| Formula | Space group | System | Functional | Remark | Result | expt. |
|---|---|---|---|---|---|---|
| Nb3TaAs2N2 | Pmm2, no. 25 | - | PET-OMat-S (machine-learned potential) | - | lowest optical phonon at the zone centre (negative if imaginary) 76.17 cm⁻¹ | - |
| Li2SrNb2O7 | Cmcm | -1.5% biaxial strain in the (001) plane | PBE | - | energy relative to the unstrained cell 3.788 meV/atom; mean in-plane stress, positive in tension -3.266 GPa | - |
| rock-salt zinc oxide | - | - | GW (G0W0@PBE) | - | calculated smallest direct gap 3.385 eV | ZnO (P63mc): band gap = 3.2 eV (bulk) |
| Ba2RuNbO6 | P4/mmm | +3% biaxial strain in the (110) plane | HSE06 | - | calculated band gap 0.0 eV | - |
| Al2CuO2S2 | Imma, no. 74 | +0.5% uniaxial strain parallel to [010] | PBEsol | - | lattice constant a 5.944 Å; lattice constant b 7.205 Å; lattice constant c 8.454 Å; density 3.919 g/cm³; mean distance to the nearest neighbour 2.025 Å; shortest distance from Al to its first shell of neighbours 1.891 Å | - |
| Ba3ZrRu2O9 | P-3m1 | - | MACE-MPA-0 (machine-learned potential) | - | elastic constant C44 67.17 GPa | - |
| Co3Al5 | Im-3m, no. 229 | - | MACE-MPA-0 (machine-learned potential) | - | shear modulus (Hill average) 68.88 GPa; Young's modulus (Hill average) 180.2 GPa; elastic constant C11 195.1 GPa; elastic constant C12 137.0 GPa; elastic constant C44 121.3 GPa; Poisson's ratio (Hill average) 0.308 | - |
| Au6Cs4S5 | P31m, no. 157 | under biaxial strain of +3% in the (0001) plane | PBEsol | - | lattice constant a 10.57 Å; lattice constant c 5.133 Å; density 6.261 g/cm³; mean distance to the nearest neighbour 2.644 Å; shortest distance from Cs to its first shell of neighbours 3.552 Å; longest distance from Cs to its first shell of neighbours 4.558 Å | unstrained Au6Cs4S5 (P31m): a = 10.243, c = 5.29 Å (diffraction) |
| GaNiLiCl6 | P-31c, no. 163 | - | MACE-MPA-0 (machine-learned potential) | not the ground state | energy of formation -1.1 eV/atom | - |
| ZrCdMgGeO6 | R3, no. 146 | - | PBE | - | mean electron mass 0.36 m_e | - |
| In3B5N8 | P3m1, no. 156 | - | PET-OMat-S (machine-learned potential) | doubtful: it includes the strain energy of another functional's geometry | energy of formation 0.2 eV/atom | - |
| LiO4I | I4_1/a, no. 88 | - | PBE | doubtful | density 3.664 g/cm³; lattice constant c 16.16 Å; mean distance from the Li site to its 8 nearest neighbours 2.694 Å | - |
| W3TaS8 | Pmm2, no. 25 | external pressure of 4 GPa | GFN1-xTB (tight binding) | - | volume 16 Å³/atom | - |
| NbSSe | - | two-dimensional crystal, strained -0.75% along both in-plane axes | PET-OMAD-S (machine-learned potential) | - | energy relative to the unstrained cell 1.206 meV/atom; mean in-plane stress, positive in tension -0.797 N/m | - |
| GeTiO4 | P-421m | - | PBE | - | hole mass (harmonic mean over directions) 1.773 m_e | - |
| TaGa3 | I4/mmm | - | PBEsol | doubtful | Drude plasma energy (mean over directions) 2.638 eV; Drude plasma energy (in the basal plane) 2.635 eV | - |
| InScN2 | P4/mmm, no. 123 | -0.75% uniaxial strain parallel to [001] | PBEsol | - | volume 12 Å³/atom | - |
| Al8P3As2Sb3 | P3m1, no. 156 | - | r2SCAN | - | calculated band gap 0.5 eV | - |
| Sn2ZrSr3O9 | Cmmm, no. 65 | - | r2SCAN | - | density 5.928 g/cm³; mean distance to the nearest neighbour 2.198 Å; lattice constant a 5.782 Å; lattice constant b 17.35 Å; lattice constant c 4.108 Å; mean distance from the Sr site to its 12 nearest neighbours 2.896 Å | - |
| Ti2LaKO6 | Amm2, no. 38 | - | PBE | without LO-TO splitting | top optical phonon 710 cm-1 | - |
| V2Ti3Ge3 | P6_3/mcm, no. 193 | -1.6% uniaxial strain parallel to [0001] | SCAN | - | density of states within about 0.4 eV of the Fermi level 0.661 states/eV per atom | - |
| V3NiAg2O8 | R-3m, no. 166 | - | PBE+U | - | largest spin moment on one atom 1.770 μB | - |
| In2GaAl2P5 | Cm | +2.25% biaxial strain in the (100) plane, other dimensions held | MACE-MPA-0 (machine-learned potential) | - | energy relative to the unstrained cell 13.60 meV/atom; mean in-plane stress, positive in tension 4.004 GPa | - |
| Pt2Ti2GeSi | Pmn2_1, no. 31 | +1% uniaxial strain parallel to [010] | PBEsol | doubtful: the average over energy may be far from the value at the Fermi level itself, and can even change the other way | density of states within about 0.4 eV of the Fermi level 0.439 states/eV per atom | - |